DFT results

Formula	Space group	Case	experiment	Theory	Cell volume per atom [Å³/atom]
Co6NiCuB4	Pm	-	-	DFT (r2SCAN)	8.7
MnCoP8	C2/c	-	-	DFT (PBEsol)	14.3
Au2S	Pn-3m	-	volume 21.09 Å³/atom (diffraction)	r2SCAN+rVV10	24.1
CsPaO3	Pm-3m	-	-	hybrid DFT (HSE06)	17.2
ullmannite-type IrSbS	-	-	IrSbS (Pca21): volume 18.23 Å³/atom (diffraction)	hybrid DFT (HSE06)	18.3
ZrNbO3N	P2_1/c	-	-	hybrid DFT (HSE06)	10.7
Cu2MoO4	R-3	-	-	r2SCAN+U	14.6
Pb2DyTaO6	P2_1/c	-	-	DFT (r2SCAN)	14.6
Rb2Sn2O3	R-3m	-	volume 23.07 Å³/atom (diffraction)	r2SCAN+rVV10	22.6
Cu2MgO3	Pmmn	-	volume 9.94 Å³/atom (diffraction)	r2SCAN+U+rVV10	9.8
L12 FeNi3	-	-	volume 11.14 Å³/atom (diffraction)	DFT (r2SCAN)	10.8
Zn2GaAl2	I4/mmm	-	-	vdW-DF-cx	15.9
Ba2Ni2Cu	P6_3mc	-	-	DFT (r2SCAN)	28.5
Rb3CuO2F2	Immm	-	-	HSEsol	19.4
HfTe5	Cmcm	-	volume 32.95 Å³/atom (diffraction)	rev-vdW-DF2	33.3
KGa3Al2SnP6	P6_3mc	-	-	hybrid DFT (HSE06)	22.3
KHI2	C2/m	-	-	r2SCANh	41.0
Na3BiSe3	R3c	-	-	r2SCAN+rVV10	24.8
Na4CuO3	Immm	-	-	r2SCAN+U	15.8
cesium metagermanate	P6_3	-	Cs2GeO3 (P21/c): volume 22.51 Å³/atom (diffraction)	DFT (r2SCAN)	25.3
Ag2InGaTe2Se2	C2	-	-	DFT (r2SCAN)	29.3
LiBaMgInTe3	R3m	-	-	r2SCAN+rVV10	33.9
UNbO5	P21/c	-	-	DFT (r2SCAN)	15.9
TaVCo2Si2	Pmc2_1	-	-	DFT (r2SCAN)	12.4
Fe2Cr3O12	Pbcn	-	-	r2SCAN+U	12.3
CaMg2	I4/mmm	-	CaMg2 (P63/mmc): volume 28.74 Å³/atom (293 K, diffraction)	DFT (r2SCAN)	28.1
BaGaGeSi4	Pnma	-	-	DFT (r2SCAN)	21.1
Na2LaAg(BO3)2	P2_1/c	-	-	hybrid DFT (HSE06)	13.6
PaBi	Fm-3m	no spin	-	DFT (r2SCAN)	31.2
copper titanate	C2/m	-	-	r2SCAN+U	11.7
SrSc2Se4	P2/m	-	-	r2SCAN+rVV10	26.9
platinum(IV) sulfide	P-3m1	-	volume 18.26 Å³/atom (diffraction)	vdW-DF-cx	17.6